[DFT-PBEsol] Zr4CN3 [R-3m], at 3 GPa: computed band gap Eg = 0.0 eV
[DFT-HSE06] Ca2SrSe3 [P-3m1] (remark: doubtful: it includes the strain energy of another functional's geometry): enthalpy of formation = -2.2 eV atom⁻¹
[DFT-PBEsol] Ni3Ba [R-3m], uniaxially strained by -2% along [0001]: mean atomic volume = 18 Å3/atom
[AM05] ordered Mg0.625Hg0.375S [P3m1] (remark: doubtful: it includes the strain energy of another functional's geometry): enthalpy of formation = -0.9 eV atom⁻¹
[DFT-PBEsol] GdTaO4 [P2/c]: shortest Gd nearest-neighbour distance = 2.307 Å, first-shell Gd bond distance (max.) = 2.521 Å
[vdW-DF2] AlCoRuZr [F-43m]: mean atomic volume = 16 Å3/atom
[DFT-PBEsol] Cs2Sn2Br2Cl3I [Amm2]: mean atomic volume = 37 Å3/atom
[PET-MAD-S 1.6 (machine-learned potential)] Ca3NF3 [P21/m] (remark: without LO-TO splitting): top zone-centre optical mode = 507 cm⁻¹
[optB88-vdW] TiHf2GeC4 [P3m1]: mean atomic volume = 14 Å3/atom
[DFT-r2SCAN] zircon-type lutetium phosphate [I41/amd]: mean atomic volume = 11 Å3/atom; vs experimental value: volume = 11.44 Å³/atom (298 K, diffraction)
[DD-PBE0] Ti3SO5 [P31m]: computed minimum direct band gap = 3.681 eV
[DFT-PBEsol] Ni2CuMo [Pmm2]: bulk resistivity at room temperature = 31 μΩ cm
[DFT-PBEsol] WTi3N2 [Imm2]: K0 = 211 GPa
[optPBE-vdW] ordered BCl1.5I1.5 [P-6]: conduction-band effective mass = 2.06 m_0
[DFT-r2SCAN] CaAgRhH6 [F-43m]: enthalpy of formation = -0.4 eV atom⁻¹
[DFT-r2SCAN] Cu2Ba2STeSe [Cm] (remark: without LO-TO splitting): top zone-centre optical mode = 256 cm⁻¹
[DFT-r2SCAN] IrNaAgKH6 [F-43m]: average high-frequency dielectric constant = 4.281, direction-averaged n(0) = 2.069, ne − no = 0.000
[LDA+SOC] Au2SbTe [Amm2]: near-Fermi-level density of states (DOS, window half-width ≈ 0.2 eV) = 0.468 states/eV per atom, mean carrier speed at the Fermi energy = 6.824 10⁵ m/s
[DFT-HSE06] PtVO4 [I41md] (remark: not the ground state): lowest optical phonon frequency at Γ (imaginary shown as negative) = 152.2 cm⁻¹
[PET-OMat-S (machine-learned potential)] Ni3Sn4 [C2/m], at 20 GPa: mean atomic volume = 16 Å3/atom; vs experimental value: Ni3Sn4 (C2/m) at ambient pressure: volume = 17.86 Å³/atom (diffraction)
[DFT-r2SCAN] AuCsSe [Cmcm]: mean atomic volume = 37 Å3/atom; vs experimental value: volume = 35.34 Å³/atom (diffraction)
[DFT-PBEsol] MoV2Si [Ama2]: mean atomic volume = 13 Å3/atom
[BEEF-vdW] VNbTaSi6 [P2]: near-Fermi-level density of states (DOS, window half-width ≈ 0.2 eV) = 0.429 states/eV per atom
[DFT-r2SCAN] MgCaSrAsP [Cmc21]: density = 3.341 g/cm^3, average nearest-neighbor distance = 2.790 Å, a-axis length = 4.339 Å, unit-cell edge length b = 16.95 Å, c-axis lattice parameter = 6.972 Å, mean distance d_avg of the 8 nearest atoms from the P site = 2.970 Å